DFT results

## CaSnS3 (Cmcm), same cell size and shape as SrSnS3
r²SCAN results
elastic-constant Debye temperature T_D: 314.3 K

## NaIO3 (Pm-3m)
HISS results
calculated band gap E_g: 0.0 eV

## rock-salt TaN, P = 2.5 GPa
HSE06 results
calculated band gap E_g: 0.0 eV
measured: TaN (NaCl type, Fm-3m) at ambient pressure: band gap = 0 eV (a metal, no gap)

## Mg3ZnSTe3 (R3m)
PET-OMat-S (machine-learned potential) results
elastic stiffness c44: 12.55 GPa
polycrystalline Poisson's ratio ν (Hill average): 0.326
v_L (polycrystal): 3.955 km/s
polycrystalline transverse sound velocity: 2.011 km/s
elastic-constant Debye temperature T_D: 215.4 K

## BaSb3 (P21/c)
r²SCAN results
d_min(Ba–first shell): 3.627 angstrom
maximum distance from Ba to its first-shell neighbors: 3.903 angstrom

## NbPt4SSe9 (P3m1)
r²SCAN+rVV10 results
density of electronic states g(E) within roughly 0.4 eV on either side of the Fermi level: 0.231 states/eV per atom

## AlSb (R-3m)
PBEsol results
average volume per atom: 22 Å³ per atom
measured: AlSb (F-43m): volume = 28.86 Å³/atom (diffraction)

## AcCd2BiO6 (R3), -2.4% biaxial strain in the (0001) plane
r²SCAN results
effective mass of electrons: 0.29 m_e

## NaLi2MoO4 (P-42_1m)
r²SCAN results
density: 4.452 g/cc
average nearest-neighbor distance: 1.946 angstrom
lattice parameter a: 5.069 angstrom
c-axis lattice parameter: 5.715 angstrom

## Y4SnTe4 (C2/m)
MACE-MPA-0 (machine-learned potential) results
heat of formation: -1.3 eV atom⁻¹

## MgGeN2 (R-3m), +1% axial strain in the [1-100] direction
HSE06 results
calculated smallest direct gap: 4.300 eV
E_strain: 1.221 meV atom⁻¹
σ (uniaxial, tension positive): 4.134 GPa
measured: MgGeN2 (Pna21): band gap = 4.28 eV (film, optical transmittance)

## PdWS2Se2 (P-3m1)
LDA results
calculated band gap E_g: 0.0 eV

## YRu (Pm-3m), -0.75% uniaxial strain along [111]
r²SCAN results
lattice parameter a: 3.390 angstrom
density: 8.096 g/cc
average nearest-neighbor distance: 2.916 angstrom
d_min(Y–first shell): 2.916 angstrom
maximum distance from Y to its first-shell neighbors: 2.943 angstrom
average transverse strain: 0.282 %

## Zr3Si5C8 (P3m1)
PBEsol results
remark: doubtful: the gap is so narrow that the bands may be crossed or inverted
calculated smallest direct gap: 0.127 eV

## ThS (Fm-3m)
MACE-MPA-0 (machine-learned potential) results
Voigt–Reuss–Hill shear modulus: 44.62 GPa
isotropic Young's modulus in the Voigt–Reuss–Hill (VRH) scheme: 118.5 GPa
elastic stiffness c11: 264.9 GPa
elastic stiffness c12: 38.98 GPa
elastic stiffness c44: 21.16 GPa
polycrystalline Poisson's ratio ν (Hill average): 0.327

## Ba2CaB6O12 (R-3)
mBJ results
effective mass of electrons: 0.67 m_e